Computed values

gray selenium (Se), +1% biaxial strain parallel to (0001)
functional: PBE+D3(BJ)
unit-cell parameter a: 4.103 Å
unit cell dimension c: 5.106 Å
crystallographic density Dx: 5.286 g/cc
mean nearest-neighbor separation: 2.439 Å
minimum first-shell distance around Se: 2.439 Å
longest Se–neighbour distance in the first coordination sphere: 2.439 Å
expt.: unstrained Se (hexagonal (metallic), P3121): density = 4.79 g/cm³; unstrained Se (trigonal chain structure, P3121): a = 4.368, c = 4.958 Å (x-ray diffraction)

BaSrTi2O6 (space group Fm-3m)
functional: LDA (VWN)
calculated direct band gap: 1.773 eV
expt.: BaSrTi2O6 (alloy, Pm-3m): smallest direct gap = 3.96 eV (film, optical transmittance)

NbMo3S8 (space group Imm2), -2.4% uniaxial strain along [100]
functional: GFN1-xTB (tight binding)
average volume per atom: 17.0 Å^3/atom

bcc Ir
functional: LAK
magnetic moment: 1.30 μB/atom